[HSE06] Ti₅Rh₄Pt(1 0 1) (No. 123), thickness t = 5.7 Å (remark: doubtful: it includes the strain energy of another functional's geometry): surface energy per unit area = 2.27 J/m²
[HSE06] Hf₂Pt₃(0 0 1) (No. 139), thickness t = 14.6 Å: electron work function = 5.13 eV
[LDA] Ru₃Ir(1 0 0) (No. 44), thickness t = 5.4 Å: density of electronic states g(E) within roughly 0.2 eV on either side of the Fermi level = 1.475 states/eV per atom
[HSE06] ilmenite-type MgGeO₃ (No. 148): cell parameter a = 4.936 Å, cell parameter along the c axis = 13.75 Å; vs expt.: a = 4.938, c = 13.743 Å (diffraction)
[r²SCAN+D3(BJ)] W₂Mo₃S₆Se₄ (No. 8): average volume per atom = 19.0 A^3/atom
[PBEsol] Ti₅Cu₃Al₂ (No. 156), neutral vacant Cu site (VCu) (site 1 of 3), 40-atom host supercell, chemical potentials taken from the elemental phases: formation enthalpy = 1.38 eV
[PBEsol] Ti₈Al (No. 139) (remark: without LO-TO splitting): highest-frequency Γ mode without LO–TO splitting = 302 1/cm
[r2SCAN] ZrPdIn₂ (No. 123): density of electronic states g(E) within roughly 0.4 eV on either side of the Fermi level = 0.418 states/eV per atom